First-principles data

* CoCu2 (space group No. 12), cell parameters taken from PtCu2: DFT-PBEsol computed band-gap energy 0.00 eV
* w-BN (space group P63mc): DFT (LDA) computed band-gap energy 5.25 eV [experiment: BN (phase not stated): band gap 6.4 eV (300 K, indirect)]
* ZrTaTi2Si4 (space group No. 47): BLYP computed band-gap energy 0.00 eV
* MgZn2O3 (space group No. 36), ordering with Cmc21 symmetry, 56% of pairs unlike: HSE06@PBE computed band-gap energy 3.36 eV [experiment: MgZn2O3 (alloy, P63mc): band gap 3.99 eV (film, optical transmission)]
* anatase-type SnO2, +2.4% biaxial strain parallel to (001), zero out-of-plane strain: GW (G0W0@PBE) computed band-gap energy 2.60 eV [experiment: unstrained SnO2 (P42/mnm): band gap 3.54 eV]
* Ge2FeTaO6 (space group No. 123): DFT-PBEsol computed band-gap energy 0.00 eV
* BaInO2I (space group No. 63): DFT-PBEsol computed band-gap energy 2.46 eV
* Mg2GeO4 (space group Fd-3m): DFT-HSE06 computed band-gap energy 5.15 eV [experiment: Mg2GeO4 (spinel, Fd-3m): optical gap 5.1 eV (film, spectroscopic ellipsometry)]
* Cd3HgS4 (space group No. 6): HSE06@PBE computed band-gap energy 1.66 eV
* CaMnO3 (space group Pm-3m), at 7.5 GPa: LDA+U computed band-gap energy 0.74 eV [experiment: CaMnO3 (Pnma) at ambient pressure: band gap 1.55 eV (onset of optical conductivity)]
* Na6Sn2S7 (space group C2/c), -2.25% biaxial strain in the (100) plane: rev-vdW-DF2 (remark: doubtful: the k-points may have missed a band edge, or a crossing of bands) computed band-gap energy 1.96 eV
* Rb2Sn2O3 (space group No. 166): DFT-PBE computed band-gap energy 1.23 eV
* Sc2GaBiO6 (space group No. 8): WC computed band-gap energy 2.09 eV
* Cu3TaSe2S2 (space group No. 35): MS2 computed band-gap energy 1.83 eV
* Mo2SSe3 (space group No. 31), -2.4% (001) biaxial strain: DFT-HSE06 computed band-gap energy 1.46 eV
* SbTaC2 (space group No. 186): DFT-HSE06 computed band-gap energy 0.00 eV
* EuPbTi2O6 (space group No. 123): DFT-PBEsol computed band-gap energy 0.00 eV
* HfZrNbN3 (space group P-3m1): DFT-PBEsol computed band-gap energy 0.00 eV
* Ga4Sb3As (space group No. 8), +2% biaxial strain parallel to (001), zero out-of-plane strain: BLYP+D3 (remark: doubtful: so small a gap may close between the k-points) computed band-gap energy 0.04 eV [experiment: unstrained GaAs0.25Sb0.75 (alloy, F-43m): band gap 0.68 eV (polycrystal, 300 K, optical)]
* Zr3Ge3N8 (space group No. 146), +1.6% (0001) biaxial strain: DFT-PBE computed band-gap energy 1.01 eV
* Hf2ZrS6, two-dimensional crystal, both in-plane lattice constants changed by +1.5%: HSEsol computed band-gap energy 2.08 eV
* SrMgSe2 (space group No. 166), +1.5% (0001) biaxial strain: GW (G0W0@PBE) computed band-gap energy 3.39 eV
* Sn2CGe (space group No. 115): revPBE computed band-gap energy 0.00 eV
* CO2 (space group P6222), at 9 GPa: GW (G0W0@PBE) computed band-gap energy 9.52 eV
* ZrPt3S4Se4 (space group No. 10): rVV10 (remark: doubtful: the gap is so narrow that the bands may be crossed or inverted) computed band-gap energy 0.07 eV
* hexagonal K2CO3, -3% uniaxial strain parallel to [0001]: HSE06@PBE computed band-gap energy 5.21 eV
* Pb2HfTiO6 (space group No. 87), -0.8% (001) biaxial strain: DFT-PBE computed band-gap energy 2.13 eV
* SrCu2S2 (space group I4/mmm): GW (G0W0@PBE) computed band-gap energy 1.60 eV
* KAlRu2O6 (space group Imm2): WC computed band-gap energy 0.00 eV
* In2Ga2P3As (space group No. 25): HSE06@PBE computed band-gap energy 1.31 eV
* InAl5As6 (space group No. 25): HSE06@PBE computed band-gap energy 1.90 eV
* WS2 (space group No. 194), +1.2% (0001) biaxial strain: DFT-HSE06 computed band-gap energy 1.36 eV [experiment: unstrained WS2 (P63/mmc): band gap 1.4 eV (indirect, bulk)]